Simulation summary

1. Sn3La6S2 (I4/mmm, No. 139): HSE06 (remark: doubtful: it includes the strain energy of another functional's geometry) E_form -1.21 eV atom⁻¹
2. Mo2CrO8 (P-3m1, No. 164): HSE12s net spin moment 0.18 μ_B/atom
3. PbFI, sheet: HSE06 theoretical lowest direct bandgap 3.646 eV
4. Co3Sc4 (R-3m, No. 166): r2SCAN theoretical electronic band gap 0.00 eV
5. MoNi4 (I4/m), -1% biaxial strain in the (110) plane: PET-OMAD-S (machine-learned potential) average volume per atom 11.1 Å³ per atom; vs experimental value: unstrained MoNi4 (I4/m): volume 11.66 Å³/atom (diffraction)
6. La4Eu4Sb3As (Amm2, No. 38): r2SCAN near-Fermi-level density of states (DOS, window half-width ≈ 0.4 eV) 2.118 states/eV per atom, spin polarization P close to the Fermi level 75.17 %, maximum local spin moment 7.019 Bohr magnetons
7. ordered SnS1.5Te0.5 (P3m1, No. 156): HSE06 near-Fermi-level density of states (DOS, window half-width ≈ 0.2 eV) 0.139 states/eV per atom
8. Pd6Cu (R-3): GFN1-xTB (tight binding) incompressibility 138 GPa
9. Ag2CoSc3 (P4/mmm, No. 123), +1.5% equibiaxial strain in (001): PBEsol+DMFT max. long-lived d moment (PM state) 0.350 Bohr magnetons, largest equal-time local magnetic moment of any d shell 1.459 Bohr magnetons, quasiparticle mass renormalization 1.204
10. GaPd5 (Pmmn, No. 59): HSE06 average volume per atom 14.7 Å³ per atom
11. C2H8MgN2O4S2 (P2_1/c, No. 14), P = 8 GPa: HSE06+BSE binding energy of the lowest zero-momentum exciton 1.563 eV, n at 589 nm including e–h interaction 1.925
12. InCuC4N4 (P-43m, No. 215): v2-sregTM (remark: doubtful) hole effective mass (harmonic mean over directions) 7.103 m_0